Simulation summary

When monoclinic Cs2ThI4Br2 (space group C2/m, No. 12) is calculated with r²SCAN, the mass density is 4.589 g/cm3, the average nearest-neighbor distance is 3.150 angstrom, the length of lattice vector a is 14.32 angstrom, the cell parameter along the b axis is 8.550 angstrom, the c is 6.934 angstrom and the cell angle beta (conventional cell) is 96.59 °.
When rhombohedral HgZn2S3 (space group R3m, No. 160) is calculated with r²SCAN, the mass density is 5.484 g/cm3, the average nearest-neighbor distance is 2.365 angstrom, the length of lattice vector a is 3.908 angstrom, the c is 29.36 angstrom and the average distance from the Hg site to its 4 nearest neighbors is 2.526 angstrom.
We ran r²SCAN on Be2SnGeP4 (space group I-4) and found that its mass density is 3.706 g/cm3, its average nearest-neighbor distance is 2.240 angstrom, its length of lattice vector a is 5.296 angstrom, its c is 10.65 angstrom and its average distance from the Be site to its 4 nearest neighbors is 2.191 angstrom.
When orthorhombic Ti2NbAl9 (space group Fmmm, No. 69) is calculated with r²SCAN, the mass density is 3.804 g/cm3, the average nearest-neighbor distance is 2.696 angstrom, the length of lattice vector a is 5.411 angstrom, the cell parameter along the b axis is 8.579 angstrom, the c is 16.23 angstrom and the mean interatomic distance between titanium and its 12 nearest neighbouring atoms is 2.815 angstrom.
When Ta2CS2 (R-3m) is measured, a = 3.276, c = 25.62 Å (3-layer polytype, powder). When 3R-Ta2CS2 is calculated with r²SCAN+D3(BJ), the mass density is 9.199 g/cm3, the average nearest-neighbor distance is 2.328 angstrom, the length of lattice vector a is 3.273 angstrom, the c is 25.56 angstrom and the average distance from the S site to its 3 nearest neighbors is 2.478 angstrom.
We ran r²SCAN on orthorhombic W2NbIr (space group Ama2, No. 40) and found that its mass density is 16.94 g/cm3, its average nearest-neighbor distance is 2.587 angstrom, its length of lattice vector a is 5.045 angstrom, its cell parameter along the b axis is 7.146 angstrom, its c is 7.101 angstrom and its average distance from the W site to its 14 nearest neighbors is 2.927 angstrom.
We ran r²SCAN on GaB3P2Sb2 (space group Cmm2) and found that its mass density is 5.015 g/cm3, its average nearest-neighbor distance is 2.146 angstrom, its length of lattice vector a is 7.164 angstrom, its cell parameter along the b axis is 7.277 angstrom, its c is 5.177 angstrom and its average distance from the Ga site to its 4 nearest neighbors is 2.368 angstrom.
We ran r²SCAN on orthorhombic InGa4Sb5 (space group Imm2, No. 44) and found that its mass density is 5.543 g/cm3, its average nearest-neighbor distance is 2.671 angstrom, its length of lattice vector a is 4.393 angstrom, its cell parameter along the b axis is 21.99 angstrom, its c is 6.217 angstrom and its average distance from the Sb site to its 4 nearest neighbors is 2.693 angstrom.
When tetragonal Ca2AgAlS4 (space group I-42m, No. 121) is calculated with r²SCAN, the mass density is 2.745 g/cm3, the average nearest-neighbor distance is 2.421 angstrom, the length of lattice vector a is 6.018 angstrom, the c is 11.47 angstrom and the mean interatomic distance between calcium and its 4 nearest neighbouring atoms is 2.691 angstrom.
When tetragonal CsBaSb (space group P4/nmm, No. 129) is calculated with r²SCAN, the mass density is 3.975 g/cm3, the average nearest-neighbor distance is 3.696 angstrom, the length of lattice vector a is 6.104 angstrom, the c is 8.789 angstrom and the average distance from the Sb site to its 4 nearest neighbors is 3.537 angstrom.
We ran r²SCAN on RbNS3 (space group R3m) and found that its mass density is 2.482 g/cm3, its average nearest-neighbor distance is 2.013 angstrom, its length of lattice vector a is 6.861 angstrom, its c is 9.632 angstrom and its average distance from the Rb site to its 16 nearest neighbors is 3.665 angstrom.
We ran r²SCAN+D3(BJ) on triclinic Po3Se4S2 (space group P1, No. 1) and found that its mass density is 6.486 g/cm3, its average nearest-neighbor distance is 2.478 angstrom, its length of lattice vector a is 6.618 angstrom, its cell parameter along the b axis is 6.819 angstrom, its c is 7.093 angstrom and its average distance between each Se atom and its closest neighbour is 2.343 angstrom.